compound & space group & system & experiment & method & remark & result \\
\hline
CrB-type scandium monosilicide & - & at 5 GPa & - & r²SCAN-L & - & average DOS within approximately ±0.2 eV of the Fermi level 0.497 states/eV per atom; mean Fermi speed 4.402 10⁵ m/s \\
Mg3Cu2 & P-3m1 & - & - & PBEsol & - & incompressibility 59 GPa \\
Rb3LaCl6 & R-3 & - & - & HISS & - & calculated direct gap Eg,dir 7.277 eV; GH 5.30 GPa; Young's modulus E in the Hill approximation 14.06 GPa; elastic stiffness coefficient c11 23.13 GPa; elastic stiffness coefficient c12 12.69 GPa; elastic stiffness coefficient c13 9.44 GPa \\
Ni2CuGa & P4/mmm & +2.25% shear strain between [110] and [001] & - & PBEsol & doubtful & mean Fermi speed 3.804 10⁵ m/s \\
Cu4ZrS4 & I-42m & - & - & PET-OMAD-S+D3(BJ) (machine-learned potential) & - & volume 17.1 Å3/atom \\
BaCu2S2 & I41/amd & - & - & PBEsol & without LO-TO splitting & highest Γ-point phonon frequency 401 1/cm \\
ZnAl2TiO6 & R3 & - & - & LDA+U & - & elastic Debye temperature θD 755.2 K \\
tellurium & P3121 & +4.5% shear strain between [0001] and [1-100] & unstrained Te (P3221): band gap = 0.33 eV & vdW-DF3-opt1 & doubtful: it relaxed to a cell whose proportions differ from the given one's by over 8% & calculated band gap 0.00 eV \\
AgCu2Cl4 & I-4 & - & - & OFR2 & - & average DOS within approximately ±0.2 eV of the Fermi level 1.069 states/eV per atom \\
HfCoNiSi3 & R3m & -0.5% biaxial strain in the (0001) plane & - & HSE06 & - & calculated band gap 0.00 eV \\
BaMg2SbBi & Cm & - & - & r²SCAN & - & one-third of the trace of the high-frequency dielectric tensor 9.572; n_avg (long-wavelength limit, mean over directions) 3.094 \\
CoAgTe4 & P2/m & at 0.5 GPa & - & PBEsol & - & lowest zone-center optical phonon frequency (negative if imaginary) 64.79 1/cm \\
BaSbBiO6 & P312 & - & - & r²SCAN0+SOC & - & calculated direct gap Eg,dir 4.700 eV \\
Ta5NbSi4 & P4/m & - & - & PET-OMat-S (machine-learned potential) & - & volume 15.9 Å3/atom \\
strontium molybdate(VI) & R-3m & - & SrMoO4 (I41/a): formation enthalpy = -2.667 eV/atom & N12 & - & ΔEf -2.12 eV per atom \\
Ag3Si2 & R-3m & on the lattice of Cu3Si2 & - & r²SCAN & without LO-TO splitting & highest Γ-point phonon frequency 490 1/cm \\